{"compound": "orthorhombic Si₃GeSn₂", "space_group": "Imm2", "system": "biaxially strained by -1% in the (001) plane", "method": "DFT (r2SCAN)", "longest distance from Sn to its first shell of neighbours [Å]": 2.742, "strain normal to the (001) plane [%]": 0.816}
{"compound": "tetragonal Pb₂AlNbO₆", "space_group": "P4/mmm", "method": "DFT (PBE)", "lattice constant a [Å]": 3.986, "lattice constant c [Å]": 7.899, "density [g/cm³]": 8.338, "mean distance to the nearest neighbour [Å]": 2.108}
{"compound": "cubic PdCuNiSn", "space_group": "F4̄3m", "system": "under 2.5 GPa pressure", "method": "PET-OMAD-S (machine-learned potential)", "volume [Å³ per atom]": 13.9}
{"compound": "Hf2GeSiO8", "space_group": "I-4", "system": "+2.4% biaxial strain in the (110) plane, other dimensions held", "method": "DFT (PBEsol)", "remark": "doubtful", "hole mass (harmonic mean over directions) [m_e]": 1.465, "energy relative to the unstrained cell [meV/atom]": 17.41}
{"compound": "HfZrSiGeO8", "space_group": "I-4m2", "system": "+3.6% biaxial strain in the (001) plane, other dimensions held", "method": "DFT (PBE)", "mean distance to the nearest neighbour [Å]": 1.809, "shortest distance from O to its first shell of neighbours [Å]": 1.666, "longest distance from O to its first shell of neighbours [Å]": 1.782}
{"compound": "orthorhombic LaSO", "space_group": "Cmce", "system": "+1.5% uniaxial deformation along [100]", "method": "DFT (PBEsol)", "energy relative to the unstrained cell [meV/atom]": 1.490, "uniaxial stress, positive in tension [GPa]": 1.694}
{"compound": "Zn8S5Se3", "space_group": "P3m1", "system": "-1% biaxial strain in the (0001) plane", "method": "optB88-vdW", "calculated band gap [eV]": 1.36}
{"compound": "cubic ordered Hf₀.₅Zr₀.₅Mo₂", "space_group": "F4̄3m", "method": "DFT (PBEsol)", "density of states within about 0.2 eV of the Fermi level [states/eV per atom]": 0.540}
{"compound": "WSeTe", "system": "sheet, +1% biaxial strain in its plane", "method": "CHGNet 0.3.0 (machine-learned potential)", "remark": "without LO-TO splitting", "highest zone-center phonon frequency [cm⁻¹]": 233}
{"compound": "trigonal GeSi₂C₂Sn", "space_group": "P3m1", "system": "biaxially strained by +1.5% in the (0001) plane", "method": "DFT (PBEsol)", "density of states within about 0.4 eV of the Fermi level [states/eV per atom]": 0.103, "energy relative to the unstrained cell [meV/atom]": 5.650, "mean in-plane stress, positive in tension [GPa]": 3.870}
{"compound": "trigonal Ni₃CoAl₆", "space_group": "P3m1", "method": "AM05", "volume [Å³ per atom]": 13.4}
{"compound": "orthorhombic Ba₂CoSe₂O₆Cl₂", "space_group": "Pnnm", "system": "-0.5% uniaxial deformation along [010]", "method": "DFT (PBEsol)", "largest spin moment on one atom [μB]": 2.541, "energy relative to the unstrained cell [meV/atom]": 0.064, "uniaxial stress, positive in tension [GPa]": -0.157}
{"compound": "rock-salt SrSe", "space_group": "Fm3̄m", "system": "+1.2% uniaxial deformation along [001]", "measured": "unstrained SrSe (Fm-3m): density = 4.54 g/cm³", "method": "DFT (PBEsol)", "density [g/cm³]": 4.612, "mean distance to the nearest neighbour [Å]": 3.093, "shortest distance from Sr to its first shell of neighbours [Å]": 3.093, "longest distance from Sr to its first shell of neighbours [Å]": 3.135, "mean transverse strain [%]": -0.145}
{"compound": "rhombohedral ordered Sc₀.₈Al₀.₂N", "space_group": "R3̄m", "method": "PET-OMat-S (machine-learned potential)", "remark": "without LO-TO splitting", "highest zone-center phonon frequency [cm⁻¹]": 667}
{"compound": "monoclinic YAl₃O₆", "space_group": "Cm", "system": "constrained to the ScAl₃O₆ lattice", "method": "TPSS", "calculated smallest direct gap [eV]": 4.487}
{"compound": "monoclinic In₂Ga₃Al₃N₈", "space_group": "Pm", "system": "+3.38% shear, axes [001] and [010]", "method": "DFT (PBE)", "calculated band gap [eV]": 0.99}
{"compound": "Sr2TiSnO6", "space_group": "Amm2", "method": "DFT (r2SCAN)", "hole mass (harmonic mean over directions) [m_e]": 1.194}
{"compound": "ordered Hf₀.₅Zr₀.₅Se₂", "system": "isolated sheet, strained +2.4% along both in-plane axes", "method": "DFT (PBE)", "ionization potential [eV]": 5.81}
{"compound": "In4AlN5", "space_group": "R-3m", "method": "SevenNet-l3i5 (machine-learned potential)", "elastic constant C44 [GPa]": 81.52, "Poisson's ratio (Hill average)": 0.300, "longitudinal speed of sound in a polycrystal [km/s]": 6.198, "transverse speed of sound in a polycrystal [km/s]": 3.311, "elastic Debye temperature [K]": 479.3}
{"compound": "NaCl-type CdS", "measured": "CdS (P63mc): bulk modulus = 62 GPa", "method": "revPBE", "bulk modulus [GPa]": 79}
{"compound": "Re2SSeTe2", "space_group": "P3m1", "method": "DFT (PBE)", "density of states within about 0.2 eV of the Fermi level [states/eV per atom]": 0.919}
{"compound": "tetragonal Ge₂Si", "space_group": "I4/mmm", "method": "WC", "remark": "doubtful: it includes the strain energy of another functional's geometry", "energy relative to the P3m1 structure [meV/atom]": 347.8}
{"compound": "HfZrN₂Br₂", "system": "isolated sheet", "method": "DFT (LDA)", "mean electron effective mass [electron masses]": 0.62}
{"compound": "w-BN", "system": "biaxially strained by +0.8% in the (101̄0) plane", "measured": "unstrained BN (phase not stated): static permittivity = 4.15 (283 K, at 10 kHz)", "method": "r2SCAN+D3(BJ)-ATM", "static dielectric constant": 6.9}
{"compound": "tetragonal AgAuRe₂O₈", "space_group": "I4̄", "method": "DFT (r2SCAN)", "remark": "doubtful", "hole mass (harmonic mean over directions) [m_e]": 3.736}
{"compound": "InN", "measured": "volume = 15.39 Å³/atom (diffraction)", "method": "PBE+D3", "volume [Å³ per atom]": 16.2}
{"compound": "rhombohedral ordered Si₀.₅Ge₀.₅", "space_group": "R3̄m", "method": "DFT (PBEsol)", "volume [Å³ per atom]": 21.5}
{"compound": "trigonal Ga₂ScN₃", "space_group": "P3m1", "method": "PET-OMAD-S (machine-learned potential)", "volume [Å³ per atom]": 12.3}
{"compound": "PbSe", "system": "sheet, -1.2% biaxial strain in its plane", "method": "optB88-vdW", "hole mass (harmonic mean over directions) [m_e]": 0.134, "energy relative to the unstrained cell [meV/atom]": 3.599, "mean in-plane stress, positive in tension [N/m]": -1.020}
{"compound": "tetragonal KNa₂SbI₆", "space_group": "P4/m", "method": "HSE06@PBE", "calculated smallest direct gap [eV]": 0.901}
{"compound": "cubic Ni₃AgN", "space_group": "Pm3̄m", "method": "DFT (LDA)", "calculated band gap [eV]": 0.00}
{"compound": "WMoS₃Se", "system": "isolated sheet, in-plane uniaxial ε = -0.8%, ⊥ shortest lattice translation", "method": "GLLB-SC", "hole mass (harmonic mean over directions) [m_e]": 0.489}